Crystal; Symmetry; Case; Functional; Remark; Result; experiment
LiAu7O4; C2/m; -; r²SCAN; -; effective mass of electrons 1.50 m0; -
cubic barium difluoride; Fm-3m; uniaxial strain ε = +1.6% along [111]; PBE; -; "energy difference ΔE with respect to the unstrained lattice 0.955 meV per atom; σ (uniaxial, tension positive) 0.960 GPa"; -
MgPb3; P-6m2; -; RPBE; -; "stiffness matrix element C13 26.63 GPa; stiffness matrix element C33 45.58 GPa; stiffness matrix element C44 5.02 GPa; ν_H 0.401; longitudinal wave speed c_L in a polycrystal 2.209 km/s; transverse elastic wave velocity in the polycrystal 0.897 km/s"; -
monoclinic tungstia; P2_1/c; uniaxial strain ε = -2.4% along [100]; PBE; -; "lattice parameter along the a axis 7.547 angstrom; unit cell dimension b 7.616 angstrom; mass density 6.787 g cm⁻³; mean nearest-neighbour distance 1.813 angstrom; smallest first-neighbour distance of oxygen 1.778 angstrom"; "WO3 (monoclinic, P21/c): a = 7.297, b = 7.528, c = 7.68 Å (powder, P21/n setting, XRD Rietveld refinement, on the paper's own axes); unstrained WO3 (monoclinic, P21/c): density = 7.2 g/cm³"
Ti3TaO8; P2/m; -; MACE-MPA-0 (machine-learned potential); without LO-TO splitting; top zone-centre optical mode 683 cm^-1; -
Hf2TiS6; -; sheet, -1.5% biaxial strain in its plane; PBE; -; conduction band minimum below the vacuum level 5.78 eV; -
cubic CaVO3; Pm-3m; at 9 GPa; PBE; -; "lattice parameter along the a axis 3.749 angstrom; mass density 4.380 g cm⁻³; mean nearest-neighbour distance 2.030 angstrom; smallest first-neighbour distance of vanadium 1.875 angstrom; maximum first-shell bond length around vanadium 1.875 angstrom; volume strain ε_V -4.260 %"; "CaVO3 (cubic perovskite, Pm-3m) at ambient pressure: a = 3.76 Å; CaVO3 (perovskite type, Pnma) at ambient pressure: density = 4.291 g/cm³ (X-ray cell volume)"
GaAlPSb; R3m; -; PBE; -; atomic volume 25.1 Å^3/atom; -
α-PbO2-type titanium(IV) oxide; -; -; r²SCAN; -; theoretical direct band gap 3.044 eV; TiO2 (anatase, I41/amd): smallest direct gap = 3.5 eV
Ta3MoO6; R3; -; PBE; -; theoretical E_gap 0.00 eV; -
Au3Pd5Sn8; Pm; -; LDA+SOC; doubtful: it includes the strain energy of another functional's geometry; enthalpy of formation -0.42 eV per atom; -
NiCoAl2; P4/mmm; on the lattice of RuCoAl2; PBE; -; net magnetization 0.16 Bohr magnetons per atom; -
Sb2Se2Te; R3m; +3% biaxial strain in the (0001) plane; LDA; without LO-TO splitting; top zone-centre optical mode 182 cm^-1; -
O9Pb3SnTi2; P4/mmm; -; MACE-MPA-0 (machine-learned potential); -; atomic volume 13.0 Å^3/atom; -
S2Se4Sn2Ti; P3m1; uniaxial strain ε = -2% along [11-20]; PBE+D3(BJ); -; "lattice parameter along the a axis 3.668 angstrom; c-axis length 17.83 angstrom; mass density 5.384 g cm⁻³; mean nearest-neighbour distance 2.606 angstrom; smallest first-neighbour distance of sulfur 2.569 angstrom; maximum first-shell bond length around sulfur 2.595 angstrom"; -
C2Co3Fe3Mg2; P4mm; constrained to the Fe3Co3Zn2C2 lattice; r²SCAN; -; net magnetization 0.71 Bohr magnetons per atom; -
Al3NbPt2; Pmc2_1; -; LDA; -; atomic volume 15.0 Å^3/atom; -
Ca2O6SnZr; P4/mmm; -; HSE06@PBE; -; theoretical direct band gap 4.964 eV; -
AlB3N4; P-43m; -; HSE06@PBE; -; theoretical direct band gap 4.989 eV; -
TiVN2; Pmm2; -1% biaxial strain in the (010) plane; PET-MAD-S 1.6 (machine-learned potential); -; "energy difference ΔE with respect to the unstrained lattice 4.103 meV per atom; mean in-plane normal stress in the tension-positive convention -7.165 GPa"; -
Al6P5As; Pmm2; -; GFN1-xTB (tight binding); -; softest optical mode frequency at q = 0 (negative if unstable) 68.83 cm^-1; -
MnP2V; Pmn2_1; uniaxial strain ε = -3% along [100]; PET-MAD-S 1.6 (machine-learned potential); -; "energy difference ΔE with respect to the unstrained lattice 9.643 meV per atom; σ (uniaxial, tension positive) -8.620 GPa"; -
Ru7Rh2Pt5; P3m1; -; MACE-MPA-0 (machine-learned potential); -; enthalpy of formation 0.01 eV per atom; -
NdV6Co6; P6/mmm; -; PBE; -; enthalpy of formation -0.09 eV per atom; -
CoFe3; P4/mmm; -; PBE; -; "mass density 8.146 g cm⁻³; mean nearest-neighbour distance 2.466 angstrom; lattice parameter along the a axis 4.032 angstrom; c-axis length 2.840 angstrom; average distance from the Co site to its 8 nearest neighbors 2.466 angstrom"; -
3R-molybdenum(IV) selenide; -; +1.5% (0001) biaxial strain; LDA; -; effective mass of electrons 0.60 m0; MoSe2 (1H monolayer, P63/mmc): electron mass = 0.8 m_e (monolayer, temperature dependence of Shubnikov-de Haas oscillation amplitude)
Br3Cl3Cs2Ge2; Cm; -; LDA; -; atomic volume 29.6 Å^3/atom; -
Zn7S5Se2; I-4m2; -; PBEsol+U; -; effective mass of electrons 0.17 m0; -
rock salt indium monophosphide; -; -; PET-OMAD-S (machine-learned potential); -; "Hill shear modulus 37.85 GPa; VRH Young's modulus 98.12 GPa; E − E_ZB 182.9 meV per atom"; InP (F-43m): shear modulus = 33 GPa, Young's modulus = 86 GPa
TaWC2; Fd-3m; -; RPBE; doubtful: it includes the strain energy of another functional's geometry; ΔE relative to the R-3m configuration 0.522 meV per atom; -
In2PSb; P-4m2; -; LDA; -; softest optical mode frequency at q = 0 (negative if unstable) 30.40 cm^-1; -
Hf3TiN2; Amm2; -1.2% uniaxial strain along [001]; PBEsol; -; atomic volume 14.2 Å^3/atom; -